First-principles data

WC run on orthorhombic Sr₂Fe₃O₃Se₂ (No. 55) finished: near-Fermi-level density of states (DOS, window half-width ≈ 0.4 eV) = 0.517 states/eV per atom, electron spin polarization in an energy window around EF = -66.58 %, largest atomic spin magnetic moment = 3.453 μB [observed: ordered moment 3.3 μB (for Fe, 2 K, neutron powder diffraction)]
rVV10+SOC run on orthorhombic neptunium triiodide (No. 63) (remark: doubtful: the cells may be in different spin or electronic states, so their differences needn't come from the stated change) finished: largest absolute orbital contribution to an atom's magnetic moment = 3.017 μB
HISS run on tetragonal Ag₁₂CuIn₃ (No. 123), neutral vacant silver site (Va_Ag) (site 4 of 5), supercell size: 32 atoms finished: near-Fermi-level density of states (DOS, window half-width ≈ 0.4 eV) = 0.261 states/eV per atom
PET-MAD-S 1.6 (machine-learned potential) run on hexagonal Mg₃ZnAl₃(101̄1) surface (No. 176), 7.7 Å slab finished: surface formation energy = 0.88 J/m²
PET-MAD-S 1.6 (machine-learned potential) run on tetragonal La₂Pd₄GaAs₃ (No. 115), neutral interstitial boron atom (Bᵢ), 30-site supercell, all Δμ = 0 relative to the elemental phases finished: ΔEf = 2.21 eV
GGA-PBEsol run on tetragonal ZnSnBi₂ (No. 122) finished: atomic volume = 34.1 Å^3/atom
rev-vdW-DF2 run on rhombohedral Ge₂Te₃ (No. 166), isolated sheet, 1 monolayer finished: cleavage energy Ecl = 0.46 J/m²
r²SCAN run on triclinic Sn₇Ge₃Si₄ (No. 1) finished: near-Fermi-level density of states (DOS, window half-width ≈ 0.4 eV) = 0.140 states/eV per atom
r²SCAN run on orthorhombic Rb₂CdFCl₃ (No. 71) finished: unit cell dimension a = 4.448 angstrom, cell parameter along the b axis = 5.212 angstrom, length of lattice vector c = 16.67 angstrom
r²SCAN run on orthorhombic Zr₃Hf₂TiPd₆ (No. 65) finished: mean separation ⟨d⟩ between hafnium and its 8 closest neighbors = 2.761 angstrom
r2SCAN+D3(BJ)-ATM+SOC run on monoclinic Ga₂AlN₂As (No. 6) finished: near-Fermi-level density of states (DOS, window half-width ≈ 0.4 eV) = 0.064 states/eV per atom
mBEEF run on monoclinic InAl₅P₄As₂ (No. 6), neutral vacant phosphorus site (Va_P) (site 2 of 4), 24-site supercell, all Δμ = 0 relative to the elemental phases (remark: doubtful: it includes the strain energy of another functional's geometry) finished: ΔEf = 4.60 eV
GFN1-xTB (tight binding) run on monoclinic ordered Ge₁.₅Si₁.₅C₂ (No. 5), antimony replacing silicon (Sb_Si) (site 3 of 3), 1/15 substitution finished: near-Fermi-level density of states (DOS, window half-width ≈ 0.4 eV) = 0.085 states/eV per atom
HSE run on cubic ordered Nb₃Se₀.₂₅S₀.₇₅ (No. 202) (remark: doubtful: it includes the strain energy of another functional's geometry) finished: ΔE_mix vs. Pm3̄n Nb₃S and Pm3̄n Nb₃Se = 3.606 meV per atom
GGA-PBEsol run on cubic CrIr₃ (No. 221), germanium replacing chromium (Ge_Cr), 1/8 substitution finished: near-Fermi-level density of states (DOS, window half-width ≈ 0.4 eV) = 0.743 states/eV per atom, electron spin polarization in an energy window around EF = 29.14 %, largest atomic spin magnetic moment = 1.696 μB
r²SCAN run on Pt11In5 (P2/m), neutral Pt vacancy (site 3 of 7), 32-atom cell finished: average outward movement of the atoms coordinating the defect site = -0.046 angstrom, maximum displacement of a host atom from its unrelaxed position = 0.160 angstrom